Simulation summary

Task: estimate the HSE06 result for spinel CdGa2O4 (space group Fd-3m).
Answer: calculated band gap 3.4 eV
Measurements on it find a band gap of 3.5 eV (powder, diffuse reflectance).

Q: What does r²SCAN give for Co₃Ge₄Y₂Zn (space group P4̄m2)?
A: The nearest neighbours (Co–Ge) is 2.29 Å, the nearest neighbours (Zn–Ge) is 2.51 Å and the nearest neighbours (Y–Ge) is 3.07 Å.

Task: estimate the r2SCAN+rVV10 result for C₁₂H₈O₃ (space group P1̄).
Answer: elastic constant (C24) 2.1 GPa, elastic constant (C25) 2.0 GPa, elastic constant (C26) 0.4 GPa, elastic constant (C34) -5.1 GPa, elastic constant (C35) 4.5 GPa and elastic constant (C36) -2.9 GPa

Q: What does r²SCAN give for NbPd₂Ti (space group P4/mmm)?
A: The field gradient Vzz (Nb) is -0.69 ×10²¹ V/m², the field gradient's asymmetry (Nb) is 0.00, the quadrupole coupling size (Nb) is 5.35 MHz, the highest NQR line (Nb) is 0.891 MHz, the field gradient Vzz (Pd) is -0.39 ×10²¹ V/m² and the field gradient's asymmetry (Pd) is 0.00.